DFT results

Compound & Symmetry & System & Theory & Remark & Result & measured \\
\hline
PtNiGeSi & Pmn21 & (100) surface, 3.6 Å film & DFT-PBE & - & electronic density of states at the Fermi level N(E_F) 0.692 states/eV per atom & - \\
KLaZr2O6 & I-42m, tetragonal & - & MS2 & - & formation energy -3.4 eV atom⁻¹ & - \\
GeSiO4 (010) & P21/c, monoclinic & 6.6-Å-thick slab & revPBE+D3 & - & conduction band minimum below the vacuum level 5.3 eV & - \\
InGaAl2N4 & P-42m, tetragonal & neutral In on the Al site, relative to the pure elements, supercell of 32 atoms & PET-MAD-S 1.6 (machine-learned potential) & - & defect formation energy 3.3 eV & - \\
6R-calcium digermanide & - & neutral missing Ca atom, supercell size: 24 atoms, chemical potential limit: Ca-rich & PBE+D3 & doubtful: it includes the strain energy of another functional's geometry & defect formation energy 2.6 eV & - \\
YScAl2N4 & R-3m & C substituting for N (next to 3 Al and 3 Y), 1 in 16 & DFT-PBE & - & calculated largest spacing between adjacent energy levels near the Fermi level 0.381 eV; calculated occupied-unoccupied gap 0.000 eV & - \\
Nb2AsP (010) & Imm2, orthorhombic & 5.1-Å-thick slab & DFT-PBE & - & work function φ 4.4 eV & - \\
tungsten disulphide & P63/mmc, hexagonal & - & DFT (LDA) & - & calculated lowest direct bandgap 1.807 eV & smallest direct gap 1.98 eV (300 K, A exciton transition energy, exciton binding not added) \\
CoNiB & Fmmm, orthorhombic & - & LAK & - & magnetic moment 0.5 μB per atom & - \\
LiBe2PbGe & P4/nmm & (100) surface, 7.9 Å film & DFT-PBE & - & specific surface energy 0.4 J/m^2 & - \\
Na2BiSbSe4 & Imma, orthorhombic & - & TPSS & doubtful: it includes the strain energy of another functional's geometry & formation energy referenced to the Fd-3m phases of NaBiSe2 and NaSbSe2 1.099 meV per atom & - \\
MgY2 & R32 & La substituting for Y (next to 4 Mg and 8 Y), 1 in 16 & rev-vdW-DF2 & doubtful: it includes the strain energy of another functional's geometry & energy of substitution 0.0 eV & - \\
TaVC2 & P4/mmm, tetragonal & - & DFT-r2SCAN & - & density of states within about 0.2 eV of the Fermi energy 0.480 states/eV per atom; ⟨v_F⟩ 5.437 10⁵ m/s & - \\
1T-hafnium diselenide & P-3m1, trigonal & sheet, N = 3 layers & PBE+D3(BJ) & - & mean distance to the closest neighbouring atom 2.672 Å; thickness d from the bottommost to the topmost atom 15.35 Å; average interlayer spacing 6.090 Å & - \\
Si3As4 & P-43m, cubic & - & revPBE+D3(BJ) & - & cell volume per atom 20 Å³ per atom & - \\
Ti2TaAl3 & Pmmm & - & EAM (force field) & doubtful: it relaxed to a cell whose proportions differ from the given one's by over 8% & lowest q = 0 optical phonon frequency ν_opt (minus sign if imaginary) -62.87 cm^-1 & - \\
gold & Im-3m, cubic & - & DFT-PBE & - & density of states within about 0.4 eV of the Fermi energy 0.292 states/eV per atom & - \\
SnSb2Te4 & R-3m & sheet, 1 layer & MACE-MPA-0 (machine-learned potential) & doubtful: it includes the strain energy of another functional's geometry & formation energy -0.2 eV atom⁻¹ & - \\
CdZnO2 & P3m1, trigonal & Cu atom occupying a Zn lattice site, at a (0001) biaxial strain of -2.4% (ordered structure's axes), site fraction 1/9 & PBEsol+U & - & total magnetic moment per cell 1.074 μ_B; largest on-site spin moment 0.549 μ_B & - \\
BiTaS4 & P-6m2, hexagonal & - & PBE+D3(BJ) & - & unit-cell edge length a 3.461 Å; c lattice constant 12.30 Å & - \\
ScInO3 & R3c & - & vdW-DF & - & m_e* 0.42 m_e & - \\
CsCl-type cobalt aluminide & - & - & MEAM (force field) & - & longitudinal wave speed c_L in a polycrystal 7.129 km s⁻¹; shear sound speed (polycrystalline) 4.259 km s⁻¹; Debye temperature Θ_D from the average sound velocity 618.5 K & Debye temperature 630 K (calorimetric, adiabatic low-temperature calorimetry) \\
ScAgO2 & P63/mmc, hexagonal & neutral Ag on the Sc site, 32-site supercell & AM05 & doubtful: the moment doesn't fit the electron count, so bands are partly filled on this k-mesh & calculated largest spacing between adjacent energy levels near the Fermi level 1.327 eV; calculated occupied-unoccupied gap 0.000 eV & undoped ScAgO2 (R-3m): optical gap 3.8 eV (powder, diffuse reflectance) \\
tetragonal bismuthyl iodide & - & sheet, 1L nanosheet & PBE+D3 & - & calculated bandgap 1.7 eV & bulk BiOI (matlockite, P4/nmm): band gap 1.7 eV (indirect, approximate value) \\
HfCd & - & (110) film, about 9 Å thick ({100} on the underlying cubic axes) & DFT (LDA) & - & density of states within about 0.2 eV of the Fermi energy 0.798 states/eV per atom & - \\
MgZn3O4 & Pm-3m, cubic & - & MACE-MPA-0 (machine-learned potential) & - & VRH shear modulus G 75.94 GPa; modulus of elasticity (Hill average) 198.8 GPa; formation energy referenced to the Fm-3m phases of ZnO and MgO -5.982 meV per atom; Hill-averaged Poisson ratio 0.309; longitudinal wave speed c_L in a polycrystal 6.850 km s⁻¹; shear sound speed (polycrystalline) 3.601 km s⁻¹ & - \\
W4S5Se3 & P3m1, trigonal & neutral missing Se atom (site 2 of 3), relative to the pure elements, supercell of 36 atoms & PET-OMat-S (machine-learned potential) & doubtful: it includes the strain energy of another functional's geometry & defect formation energy 2.4 eV & - \\
Pt4TeS3Se4 & P3m1 & As substituting for Se (site 2 of 2), 1 in 12 & DFT-PBEsol & - & energy of substitution 0.3 eV & - \\
NaCl-type silver(I) chloride (110) & - & 3.8-Å-thick slab & DFT-HSE06 & - & calculated bandgap 3.2 eV & bulk AgCl (Fm-3m): band gap 3.2 eV (indirect) \\
ScInAl2N4 & P2/m, monoclinic & neutral In on the Al site (site 1 of 2), relative to the pure elements, supercell of 32 atoms & DFT-PBEsol & - & defect formation energy 3.6 eV & - \\
hexagonal lanthanum(III) oxide & - & neutral missing O atom (4-fold site), (0001)-oriented, in-plane biaxial strain of +1.5%, supercell size 30 atoms & DFT (LDA) & - & calculated largest spacing between adjacent energy levels near the Fermi level 2.976 eV; calculated occupied-unoccupied gap 0.334 eV & undoped La2O3 (P-3m1): band gap 6.0 eV (indirect, approximate) \\
BiSbSeTe2 & C2/m, monoclinic & sheet, N = 2 layers & PBE+D3(BJ) & - & cleaving energy 0.4 J/m^2 & - \\